DFT results

| compound | symmetry | system | functional | remark | result | observed |
|---|---|---|---|---|---|---|
| RuAgNaCl<sub>6</sub> | P312 | - | r²SCAN | - | ρ<sub>calc</sub> 3.383 g/cc; average nearest-neighbor distance ⟨d<sub>NN</sub>⟩ 2.433 Å; lattice parameter a 6.557 Å; length of lattice vector c 5.861 Å; ⟨d⟩ from the Na site to its 6 NNs 2.835 Å | - |
| Pt4NiCu5 | C2/m | - | GGA-PBEsol | - | calculated bandgap energy 0.00 eV | - |
| CuLaF<sub>6</sub> | R-3m | - | r²SCAN | - | largest local magnetic moment (spin contribution) 1.160 μB | - |
| CoIrLu<sub>2</sub> | P4/mmm | - | GGA-PBEsol | - | ρ<sub>calc</sub> 14.23 g/cc; average nearest-neighbor distance ⟨d<sub>NN</sub>⟩ 2.835 Å; lattice parameter a 4.644 Å; length of lattice vector c 3.253 Å; ⟨d⟩ from the Lu site to its 8 NNs 2.835 Å | - |
| ZrHfSi<sub>2</sub>C<sub>4</sub> | P3m1 | - | GGA-PBEsol | - | cell volume per atom 13.1 Å^3/atom | - |
| Al<sub>2</sub>NiFe | P4/mmm | - | GGA-PBEsol | - | lowest ω<sub>opt</sub>(Γ) (< 0 if imaginary) 199.5 cm^-1 | - |
| Sn7Ge4Si | P3m1 | - | r²SCAN | - | lattice parameter a 4.372 Å; length of lattice vector c 21.51 Å; ρ<sub>calc</sub> 5.360 g/cc; average nearest-neighbor distance ⟨d<sub>NN</sub>⟩ 2.660 Å | - |
| Cr<sub>2</sub>Ti<sub>2</sub>CN<sub>3</sub> | Cmm2 | - | GGA-PBEsol | - | DOS within ~0.4 eV of E<sub>F</sub> 0.533 states/eV per atom; largest local magnetic moment (spin contribution) 1.967 μB | - |
| SnS<sub>2</sub> | Fd-3m | under +3.6% shear between [001] and [110] | HSE | - | calculated bandgap energy 2.04 eV | unstrained SnS2 (hexagonal, P-3m1): band gap = 2.3 eV |
| TlY<sub>2</sub>CsTe<sub>4</sub> | P-6m2 | - | HSE | - | ρ<sub>calc</sub> 5.733 g/cc; average nearest-neighbor distance ⟨d<sub>NN</sub>⟩ 3.236 Å; lattice parameter a 4.478 Å; length of lattice vector c 17.11 Å; ⟨d⟩ from the Te site to its 3 NNs 3.101 Å | - |
| NiNb<sub>5</sub> | Cmmm | uniaxially strained by +2% along [001], zero transverse strain | SOGGA | - | DOS within ~0.2 eV of E<sub>F</sub> 1.051 states/eV per atom | - |
| CH<sub>3</sub>N<sub>3</sub>O<sub>2</sub>Se | P-1 | - | HSE06+D3 | - | calculated bandgap energy 5.13 eV | - |
| Sr | Im-3m | ε<sub>biax</sub> = -0.75% in the (111) plane | r²SCAN | - | lattice parameter a 4.791 Å; ρ<sub>calc</sub> 2.647 g/cc; average nearest-neighbor distance ⟨d<sub>NN</sub>⟩ 4.140 Å; shortest center-to-vertex distance in the Sr coordination polyhedron 4.140 Å; maximum first-shell Sr–neighbour separation r<sub>max</sub> 4.175 Å; strain along the (111) plane normal 0.182 % | unstrained Sr (γ, bcc, Im-3m): a = 4.85 Å (high-temperature phase, stable above 813 K), density = 2.52 g/cm³ (high-temperature phase, actual measurement temperature unclear) |
| PtNi5Si6 | Pmm2 | - | PET-OMat-S (machine-learned potential) | doubtful; without LO-TO splitting | highest phonon wavenumber at q = 0 (without LO–TO splitting) 408 cm^-1 | - |
| BeCu2GeS4 | I-4 | - | GGA-PBEsol | - | formation energy per atom -0.56 eV per atom | - |
| K2HgSiTe4 | P4/nbm | P-42m order with 100% unlike pairs | r²SCAN+rVV10 | doubtful: it includes the strain energy of another functional's geometry | relative energy vs. I-42m ordering 18.67 meV atom⁻¹ | - |
| NiRbCsI<sub>5</sub> | Imm2 | - | HSE | - | formation energy per atom -1.06 eV per atom | - |
| Ti2MoGe6 | C222 | -1% biaxial strain in the (001) plane | TASK | - | DOS within ~0.2 eV of E<sub>F</sub> 0.290 states/eV per atom | - |
| Ti<sub>3</sub>HfC<sub>2</sub>N<sub>2</sub> | Pmmm | ε<sub>biax</sub> = +0.5% in the (001) plane | MS2 | - | DOS within ~0.2 eV of E<sub>F</sub> 0.279 states/eV per atom | - |
| V<sub>5</sub>Se<sub>2</sub>S<sub>2</sub> | C2/m | ε<sub>biax</sub> = +3.6% in the (001) plane | GGA-PBEsol | - | DOS within ~0.2 eV of E<sub>F</sub> 0.701 states/eV per atom; strain energy E<sub>s</sub> 28.88 meV atom⁻¹; avg. in-plane stress (+ = tension) 8.414 GPa | - |
| BiIn<sub>2</sub>Se | R-3m | - | HSE | - | mean magnitude of the group velocity on the Fermi surface 11.24 10⁵ m/s | - |
| TiZr<sub>2</sub>HfO<sub>8</sub> | C222 | ε<sub>biax</sub> = +3% in the (010) plane | DSH | - | calculated smallest direct gap 5.489 eV | - |
| Ni<sub>5</sub>CoSi<sub>3</sub> | I-4m2 | - | r²SCAN | - | stiffness matrix element C33 298.5 GPa; stiffness matrix element C44 70.28 GPa; ν<sub>VRH</sub> 0.338; longitudinal sound speed in the polycrystalline material 6.501 km s⁻¹; polycrystalline transverse sound velocity 3.219 km s⁻¹; Debye temperature Θ<sub>D</sub> from the average sound velocity 469.3 K | - |
| SnCu<sub>3</sub> | P6<sub>3</sub>/mmc | (11-20) biaxial strain, ε<sub>∥</sub> = +2.4%, ε<sub>⊥</sub> = 0 | r²SCAN | - | strain energy E<sub>s</sub> 12.19 meV atom⁻¹; avg. in-plane stress (+ = tension) 5.697 GPa | - |
| C6H6N4O2 | P-1 | +2% biaxial strain in the (100) plane | DFT-LDA | - | calculated smallest direct gap 2.271 eV | - |
| TmMn2Sn2 | I4/mmm | - | PET-OMat-S (machine-learned potential) | - | lowest ω<sub>opt</sub>(Γ) (< 0 if imaginary) 63.85 cm^-1 | - |
| Mg4La2PtAg | Amm2 | - | r²SCAN | - | lattice parameter a 8.315 Å; b-axis lattice constant 4.448 Å; length of lattice vector c 10.54 Å; ρ<sub>calc</sub> 5.777 g/cc; average nearest-neighbor distance ⟨d<sub>NN</sub>⟩ 2.859 Å | - |
| Zn<sub>4</sub>CdSe<sub>4</sub>Te | R3m | - | Stillinger-Weber (force field) | - | bulk elastic modulus 68 GPa | - |
| Bi<sub>2</sub>BaO<sub>4</sub> | R-3m | - | vdW-DF2 | without LO-TO splitting | highest phonon wavenumber at q = 0 (without LO–TO splitting) 597 cm^-1 | - |
| In<sub>2</sub>S<sub>3</sub> | Cm | - | GGA-PBEsol | - | cell volume per atom 28.1 Å^3/atom | In2S3 (R-3c): volume = 21.83 Å³/atom (diffraction) |
| GaCr | Fd-3m | - | mBEEF | - | cell volume per atom 15.0 Å^3/atom | GaCr (R-3m): volume = 13.78 Å³/atom (diffraction) |
| RhRu | Pmma | - | GGA-PBEsol | - | cell volume per atom 13.4 Å^3/atom | - |